Computed values

Q: What does DFT-r2SCAN give for LiRuC₂O₆ in R3̄?
A: The density is 4.109 g/cm³, the mean distance to the nearest neighbour is 1.447 Å, the lattice constant a is 4.635 Å, the lattice constant c is 14.86 Å and the mean distance from the Ru site to its 6 nearest neighbours is 2.059 Å.

Q: What does DFT-HSE06 give for ZrIrSn in P6̄2m?
A: The volume is 19.0 Å³ per atom.
When ZrIrSn (P-62m) is measured, the volume is 18.88 Å³/atom (diffraction).

Task: estimate the SevenNet-0 (machine-learned potential) result for Co₂NiCu₃Sn₂ in Pm (-1% [001] uniaxial strain).
Answer: energy relative to the unstrained cell 0.445 meV/atom and uniaxial stress, positive in tension -1.077 GPa

Task: estimate the DFT-r2SCAN result for InGa₄AlP₆ in Pmm2 (remark: doubtful).
Answer: mean electron effective mass 0.32 electron masses

Task: estimate the PET-OMat-S (machine-learned potential) result for Ti₂SiGe in C2/m ((100) biaxial strain, ε = +1%).
Answer: energy relative to the unstrained cell 1.241 meV/atom and mean in-plane stress, positive in tension 1.203 GPa

Q: What does r²SCAN+rVV10 give for SiMnSe4 in C2/m?
A: The bulk modulus is 36 GPa.

Task: estimate the optB88-vdW result for Na₃AsSe₃ in R3c.
Answer: calculated smallest direct gap 1.871 eV

Task: estimate the DFT-r2SCAN result for IrGe in P6₃/mmc.
Answer: volume 16.2 Å³ per atom
In the lab, IrGe (Pnma) shows a volume of 15.37 Å³/atom (diffraction).